Computed values

As4C2O4Se3 [C2/c, #15] was studied in r2SCAN+D3(BJ), where its formation energy equals -0.17 eV atom⁻¹. Within optB88-vdW, FeNb2S5Te [Cm, #8] (remark: doubtful: it includes the strain energy of another functional's geometry) is found to have a formation energy of -0.84 eV atom⁻¹. Pt5SSe8Te [P3m1, #156] (under biaxial strain of +0.75% in the (0001) plane) was studied in rev-vdW-DF2, where its average volume per atom equals 20.7 Å³/atom. As measured, GaPd2 (Pnma) has a volume of 14.43 Å³/atom (295 K, diffraction). Within HISS, GaPd2 [C2/m, #12] is found to have an average volume per atom of 14.7 Å³/atom. Within OFR2, CoNiPd4Sn2 [Amm2, #38] is found to have a magnetic moment of 0.19 μ_B/atom. Within SevenNet-0+D3(BJ) (machine-learned potential), C11H20N2S3 [P1, #1] (remark: without LO-TO splitting) is found to have a highest optical phonon frequency at Γ of 3061 cm-1. Within r²SCAN, Nb3W5 [Im-3m] (-3.6% biaxial strain in the (001) plane) is found to have a N(E) within ~0.2 eV of EF of 0.438 states/eV per atom, an E_strained − E_unstrained of 65.07 meV per atom and a mean biaxial stress (tension positive) of -18.17 GPa. Mo4S6TeSe [P1] was studied in B3PW91, where its calculated direct band gap equals 2.367 eV.